First-principles data

[DFT-r2SCAN] chromium gallium carbide MAX phase(10-10), 12.3-Å-thick slab (remark: doubtful: it includes the strain energy of another functional's geometry): specific surface energy = 2.11 J/m^2
[DFT-PBEsol] In2Ga4As5P (Cm): E_f = -0.27 eV atom⁻¹
[DFT-PBE] nickel monosilicide, (001) surface slab, roughly 9 Å in thickness, outermost Ni sites occupied by Ir: near-Fermi-level density of states (DOS, window half-width ≈ 0.2 eV) = 0.415 states/eV per atom
[DFT (LDA)] monoclinic SnGe3Si2N8 (Pm, no. 6), neutral tin-on-germanium antisite (site 1 of 3), 42-atom supercell, referenced to the pure elements (remark: doubtful: it includes the strain energy of another functional's geometry): defect formation enthalpy ΔHf = 0.71 eV
[PBE0@PBE] monoclinic zirconium disulfide(010) (P21/c, no. 14), 12.7-Å-thick slab: ionization energy = 4.95 eV; vs experiment: ZrS2 (P-3m1): ionisation energy 6.9 eV (single crystal, (001) face, photoemission threshold)
[HSE06@PBE] orthorhombic lanthanum sesquisulfide(010) (Pnma, no. 62), 6.1-Å-thick slab: calculated smallest direct gap = 3.071 eV; vs experiment: bulk La2S3 (γ, Th3P4-defect structure, I-43d): optical gap 2.9 eV
[AM05] trigonal CdHgTe2 (cadmium mercury telluride) (P3m1, no. 156), (11-20) face, 6.9-Å-thick slab: ionization energy = 5.19 eV
[DFT-PBEsol] beta-tungsten diphosphide(010), 5.6-Å-thick slab: near-Fermi-level density of states (DOS, window half-width ≈ 0.2 eV) = 0.806 states/eV per atom
[DFT-PBEsol] VW3Ge2Si6 (C2/m): a-axis lattice constant = 7.900 Å, lattice parameter b = 4.545 Å, cell length c = 9.068 Å
[DFT-PBE] orthorhombic PtPdSi2 (platinum palladium silicide) (Pmn21, no. 31), neutral silicon-site vacancy (site 2 of 2), 32-atom supercell: average outward relaxation of the first-neighbor shell around the defect = 0.005 Å, largest displacement magnitude among host-lattice atoms = 0.129 Å
[WC] orthorhombic indium(I) chloride(001) (Cmcm, no. 63), 13.4-Å-thick slab (remark: doubtful: it includes the strain energy of another functional's geometry): specific surface energy = 0.15 J/m^2
[TPSS] Al2GaAs3 (I-4m2), (100) surface, 4.0 Å film: ionization energy = 5.54 eV
[PBE0@PBE] wurtzite aluminum arsenide(11-20), 8.1-Å-thick slab: calculated electronic band gap = 3.06 eV; vs experiment: bulk AlAs (F-43m): band gap 2.16 eV (298 K)
[DFT (LDA)] orthorhombic Fe2AlB2 (iron aluminum boride) (Cmmm, no. 65): spin polarization near EF = -10.32 %, largest atomic spin magnetic moment = 1.401 μB; vs experiment: ordered moment 1.3 μB (for Fe, at 8 K, by neutron diffraction, on a powder)
[PET-OMat-S (machine-learned potential)] orthorhombic Pb5S4Se (Immm, no. 71): lowest zone-center optical phonon frequency (negative if imaginary) = 12.24 cm^-1
[DFT-PBE] hexagonal hafnium monosilicide(10-10) (P63/mmc, no. 194), 9.7-Å-thick slab: specific surface energy = 1.35 J/m^2
[DFT-PBE] monoclinic YScSi2O7 (C2, no. 5), gallium incorporated on the silicon sublattice, 1/6 substitution: total magnetization of the cell = 1 μB, largest atomic spin magnetic moment = 0.315 μB
[DFT-PBEsol] cubic Li-In compound Li3In(110) (Fm-3m, no. 225), 9.4-Å-thick slab: electron work function = 3.47 eV
[DFT-PBE] Fe7Co (Im-3m), Pt substituting for Co, 1 in 4: near-Fermi-level density of states (DOS, window half-width ≈ 0.4 eV) = 0.919 states/eV per atom, spin polarization near EF = 11.01 %, total magnetization of the cell = 67.53 μB, largest atomic spin magnetic moment = 2.290 μB
[DFT-PBEsol] Li2SrNb2O7 (Cmcm), Cl substituting for O (site 1 of 4), 1 in 14: calculated widest gap in the density of states around EF = 2.170 eV, calculated HOMO-LUMO energy gap ΔEHL = 0.000 eV
[MACE-MPA-0 (machine-learned potential)] tetragonal Ba2ZrTiO6 (barium zirconium titanium oxide) (P4mm, no. 99), neutral oxygen-site vacancy (next to 2 Zr), 30-atom supercell, referenced to the pure elements: defect formation enthalpy ΔHf = 5.96 eV
[DFT-PBE] C15 Pt2Y, neutral nitrogen interstitial, 24-atom supercell: near-Fermi-level density of states (DOS, window half-width ≈ 0.4 eV) = 0.563 states/eV per atom
[HSE06@PBE] rhombohedral WSSe (R3m, no. 160), 2D sheet, 2 ML (remark: doubtful): conduction band minimum below the vacuum level = 2.97 eV
[DFT-PBE] trigonal PbGe (lead germanide) (P3m1, no. 156), silver incorporated on the lead sublattice (site 1 of 3), 1/12 substitution (remark: doubtful: it includes the strain energy of another functional's geometry): substitution energy E_sub = 0.43 eV
[DFT-r2SCAN] orthorhombic Na-Au-Pb compound NaAuPb (Fmmm, no. 69): mean atomic volume = 24.5 Å³ per atom
[DFT-PBEsol] HfTiGe2Si2 (F222), (110) surface, 6.5 Å film: electron work function = 4.57 eV
[DFT (LDA)] trigonal CdZnSe2 (cadmium zinc selenide) (P3m1, no. 156), (11-20) face, 4.1-Å-thick slab: specific surface energy = 0.36 J/m^2
[PET-OMat-S (machine-learned potential)] trigonal HgZnSe2 (mercury zinc selenide) (P3m1, no. 156), neutral zinc-site vacancy (site 3 of 3), 36-atom supercell, referenced to the pure elements: defect formation enthalpy ΔHf = 2.76 eV
[r²SCAN+D3(BJ)] Janus SnSSe, 2D sheet, 4 ML (remark: doubtful): conduction band minimum below the vacuum level = 5.07 eV
[DFT (LDA)] TiPdSi2 (P21/m), (010) surface, 7.0 Å film (remark: doubtful: it includes the strain energy of another functional's geometry): specific surface energy = 1.78 J/m^2
[PET-OMat-S (machine-learned potential)] Cd6ZnS7 (R3), neutral S vacancy (site 3 of 3), 28-atom cell, from the pure elements: defect formation enthalpy ΔHf = 2.69 eV
[PET-OMat-S (machine-learned potential)] monoclinic CoNiSi4 (cobalt nickel silicide) (C2/m, no. 12), neutral silicon-on-cobalt antisite, 36-atom supercell, referenced to the pure elements: defect formation enthalpy ΔHf = 3.33 eV